Simulation summary

* CdSO4 (Cmcm): r²SCAN cell volume per atom 13 A^3/atom [experimental value: CdSO4 (Pmn21): volume 12.12 Å³/atom (diffraction)]
* α-Bi2O3 (P21/c): r²SCAN cell volume per atom 17 A^3/atom [experimental value: volume 16.51 Å³/atom (diffraction)]
* monoclinic H$_{2}$HgF$_{4}$ (C2/m, #12), at 6 GPa: rVV10 cell volume per atom 10 A^3/atom
* Ga3AlN4 (I-42m), -1.5% uniaxial strain along [001]: PBEsol cell volume per atom 11 A^3/atom
* tetragonal YPdAlSi$_{2}$ (I$\bar{4}$m2, #119): r²SCAN cell volume per atom 17 A^3/atom
* trigonal CaMgRh$_{2}$Ge$_{2}$ (P$\bar{3}$m1, #164): BEEF-vdW cell volume per atom 19 A^3/atom
* trigonal MgAu$_{2}$ZnIn (P3m1, #156): r2SCAN+SOC cell volume per atom 19 A^3/atom
* tetragonal AgCd$_{2}$InS$_{4}$ (I$\bar{4}$2m, #121), -1.5% biaxial strain in the (001) plane: LDA cell volume per atom 24 A^3/atom
* cubic Ba$_{6}$HfO$_{8}$ (Fm$\bar{3}$m, #225): revPBE0+SOC cell volume per atom 21 A^3/atom
* rhombohedral La$_{2}$GaAl (R3m, #160): rVV10 cell volume per atom 28 A^3/atom
* tetragonal Sc$_{3}$ZnAl$_{2}$ (P4/mmm, #123), -1.5% biaxial strain in the (110) plane: LDA cell volume per atom 17 A^3/atom
* monoclinic BeHgS$_{2}$ (Cm, #8), -0.75% biaxial strain in the (001) plane: PET-OMat-S (machine-learned potential) cell volume per atom 20 A^3/atom
* cubic InLaYAl (F$\bar{4}$3m, #216): PET-MAD-S 1.6 (machine-learned potential) cell volume per atom 27 A^3/atom
* La2FeZnO6 (R-3), at 5 GPa: PBEsol cell volume per atom 11 A^3/atom
* rhombohedral Nd$_{2}$Ir$_{3}$Pt (R$\bar{3}$m, #166): r²SCAN cell volume per atom 19 A^3/atom
* tetragonal ScRh$_{2}$NiB (P4/mmm, #123), -3% biaxial strain in the (110) plane: HSE06 cell volume per atom 12 A^3/atom
* tetragonal ScFeCo$_{2}$C (P4/mmm, #123): PBEsol cell volume per atom 11 A^3/atom
* triclinic Ag$_{4}$Ta$_{2}$AsPO$_{12}$ (P1, #1): PBEsol cell volume per atom 14 A^3/atom
* monoclinic Al$_{4}$S$_{4}$TeSe (Cm, #8), -1.5% biaxial strain in the (100) plane: rVV10 cell volume per atom 23 A^3/atom
* rhombohedral CaMgBiCl (R$\bar{3}$m, #166): rev-vdW-DF2 cell volume per atom 28 A^3/atom
* tetragonal Pd$_{5}$Au (P4/mmm, #123): LDA cell volume per atom 15 A^3/atom
* rhombohedral LiLuC$_{2}$O$_{6}$ (R$\bar{3}$, #148): PBEsol cell volume per atom 10 A^3/atom
* rhombohedral SrCaSbI (R3m, #160): HSE12s cell volume per atom 38 A^3/atom
* orthorhombic AlInSbBi (Pmm2, #25), -2.4% biaxial strain in the (010) plane: PET-OMAD-S+D3(BJ) (machine-learned potential) cell volume per atom 31 A^3/atom